Calculated properties

Cu3FeGeS5 in No. 1 by DFT-r2SCAN => ρ_calc 4.37 g cm⁻³, signed distance to the hull of all other phases (positive above) 18 meV/atom, cohesive energy (E_coh) 3.95 eV/atom
NaUN2 in No. 166 by DFT-r2SCAN => maximum local magnetic moment 0.94 μB, μ0M 0.00 T, energy change from FM to the most stable non-FM ordering -10 meV per magnetic atom
BaGd2CoO5 in No. 71 by r2SCAN+U => volume 14.3 Å³ per atom [experiment: volume = 14.26 Å³/atom (diffraction)]
KCrP2S7 in No. 5 by DFT-PBE => ρ_calc 2.27 g cm⁻³, cohesive energy (E_coh) 3.60 eV/atom
Cs2TiMoN4 in No. 216 by DFT-PBE => volume 20.6 Å³ per atom
B2 NdTl by DFT-PBE (remark: 4f moments left out) => magnetic moment 0.00 μ_B/atom
NiInCl3 in No. 221 by r2SCAN+U+rVV10 => ρ_calc 4.20 g cm⁻³, signed distance to the hull of all other phases (positive above) 153 meV/atom
Na3ZnMnO5 in No. 1 by DFT-PBEsol => volume 13.8 Å³ per atom
vacancy-ordered double perovskite Rb2MoBr6 by r2SCAN+U+rVV10 => volume 31.8 Å³ per atom
KTiBr3 in No. 194 by r2SCAN+rVV10 => theoretical band gap Eg 0.71 eV
RbNiO2 in No. 12 by r2SCAN+rVV10 => compression modulus 41 GPa
Hf4Os3Ir in No. 229 by DFT-PBE => volume 17.4 Å³ per atom
KMnO2 in No. 12 by r2SCAN+rVV10 => volume 12.8 Å³ per atom
Li2PtS3 in C2/m by r2SCAN+rVV10 => volume 16.2 Å³ per atom
EuB2S4 in No. 97 by r2SCAN+rVV10 => magnetic moment 1.00 μ_B/atom
Pm2Ac2AsS2F2 in No. 166 by r2SCAN+rVV10 => volume 23.4 Å³ per atom
V4FeP3 in No. 182 by DFT-PBE => theoretical band gap Eg 0.00 eV
CsNaSnO3 in Cmcm by r2SCAN+rVV10 => magnetic moment 0.00 μ_B/atom
TlAl2AsO6 in No. 147 by r2SCAN+rVV10 => theoretical min. direct gap 3.11 eV
Cs2AgMoCl6 in No. 225, bands: r2scan by constrained RPA (on r2SCAN's bands without spin) => U_cRPA (frontier d bands) 3.3 eV, Hund's exchange JH of the frontier d bands from constrained RPA 0.30 eV, U/W for the frontier d manifold in the constrained random-phase approximation 12.40, interionic electron-transfer cost normalised to the hopping-induced spread of the orbitals 14.51
Fe(OH)2F in No. 9 by DFT-r2SCAN => formation energy from the elements -1.57 eV/atom
NaOsO3 in No. 167 by DFT-r2SCAN => rigidity modulus 87 GPa, tensile modulus 225 GPa
Gd6WO12 in R-3 by DFT-r2SCAN => ρ_calc 8.18 g cm⁻³, cohesive energy (E_coh) 7.00 eV/atom
Hf3InC in Pm-3m by DFT-r2SCAN => volume 18.2 Å³ per atom